Simulation summary

formula & symmetry & case & theory & theoretical electronic band gap [eV] & expt. \\
\hline
In5P3As2 & R-3m & (11-20) surface, 7.8 Å film & HSE06 & 0.00 & In5P3As2 (alloy, F-43m): band gap = 0.93 eV (film, 4 K, photoluminescence) \\
La$_{2}$Cu$_{3}$Si(10$\bar{1}$0) slab & P6$_{3}$/mmc & 9.5 Å thick film & HSE06 & 0.00 & - \\
B$_{2}$PAs(110) slab & I$\bar{4}$2d & 9.8 Å thick film & HISS & 1.62 & - \\
Cs$_{2}$SeCl$_{6}$ & Fm$\bar{3}$m & - & HSE06 & 3.55 & - \\
Ca$_{4}$Zn$_{2}$Al(0001) slab & R$\bar{3}$m & 8.4 Å thick film & HSE06 & 0.00 & - \\
Ti$_{4}$In$_{3}$ & - & film, in (0001) orientation,, ~12 Å thick ({0001} of the parent hexagonal lattice), outermost In replaced by Mg & PBEsol & 0.00 & - \\
Zr3PdAu2Zn3 & P-62m & - & HSE06 & 0.00 & - \\
HfZrCN(100) slab & I$\bar{4}$m2 & 11.5 Å thick film & MS1 & 0.00 & - \\
Ag$_{3}$SbO$_{4}$ & P4$_{1}$22 & - & HSE06 & 1.20 & - \\
CaIrAl$_{6}$ & P4/mmm & - & HSE06 & 0.00 & - \\
NiAlP & - & film, in (110) orientation,, film thickness ~12 Å, plane indexed on the ordered lattice & HSE06 & 0.00 & - \\
In$_{2}$GaP$_{2}$Sb(010) slab & Cm & 8.4 Å thick film & HSE12s & 1.65 & - \\
MgHf$_{2}$In$_{3}$(100) slab & Cmmm & 8.3 Å thick film & PBEsol & 0.00 & - \\
Hf$_{3}$Ti$_{2}$W & Cmmm & - & HISS & 0.00 & - \\
Li$_{9}$Sb$_{2}$As & Immm & - & HSE06 & 1.29 & - \\
Pt3AuZn2 & P4/mmm & (110) surface, 4.0 Å film & HSE06 & 0.00 & - \\